Calculated properties

lithium silver lutetium selenide (Li3AgLu4Se8) (space group P-3m1, trigonal) by HSE12s -> theoretical band-gap energy 2.09 eV
SnPt2STe4Se (space group Cm, monoclinic), shear strain of +4.5% between the [001] and [010] directions by HISS -> theoretical band-gap energy 0.00 eV
technetium copper fluoride (TcCuF6) (space group R-3, rhombohedral), (0001)-plane biaxial strain: +1.5%, cell clamped out of plane by DFT (r2SCAN) -> theoretical band-gap energy 0.00 eV
Ni5In3 intermetallic (space group Cmmm, orthorhombic), (010) in-plane biaxial strain of +0.8% by DFT (r2SCAN) -> theoretical band-gap energy 0.00 eV
hafnium titanium nickel silicide (HfTiNi2Si2) (space group R3m, rhombohedral) by DD-r²SCANH -> theoretical band-gap energy 1.01 eV
tellurium (space group P41, tetragonal) by rev-vdW-DF2 -> theoretical band-gap energy 0.21 eV [experimental value: Te (hexagonal, P3121): band gap 0.32 eV (electrical conductivity)]
calcium molybdenum oxide (Ca3Mo2O7) (space group I4/mmm, tetragonal) by hybrid DFT (HSE06) -> theoretical band-gap energy 0.00 eV
Mn2GeCl6 (space group C2/m), spins parallel by DFT (LDA) -> theoretical band-gap energy 1.23 eV
cesium rubidium osmium oxide (CsRbOsO4) (space group I-4, tetragonal), I-4 ordering, 100% unlike pairs by B1WC -> theoretical band-gap energy 2.48 eV
thortveitite-type indium pyrosilicate by DFT (LDA) -> theoretical band-gap energy 2.81 eV
cesium gallium telluride (CsGaTe2) (space group Ama2, orthorhombic) by HSEsol -> theoretical band-gap energy 2.22 eV
TiSi (space group Cmmm), +1.5% uniaxial strain along [001], other dimensions held by GW (G0W0@PBE) -> theoretical band-gap energy 0.00 eV [experimental value: unstrained TiSi (Pnma): band gap 0 eV (metallic, no gap)]
NaCl-type gallium(III) nitride, (110) in-plane biaxial strain of +1.5% by hybrid DFT (HSE06) -> theoretical band-gap energy 1.63 eV [experimental value: unstrained GaN (P63mc): band gap 3.34 eV]
Li2AlGaSe2Te2 (space group P1, triclinic) by revPBE0 -> theoretical band-gap energy 2.21 eV
AuGaSnSe4 (space group I-4) by HSE03 -> theoretical band-gap energy 1.18 eV
indium gallium aluminum nitride (In2GaAlN4) (space group Imm2, orthorhombic), (001) in-plane biaxial strain of +1% by PBEsol+D3 -> theoretical band-gap energy 0.44 eV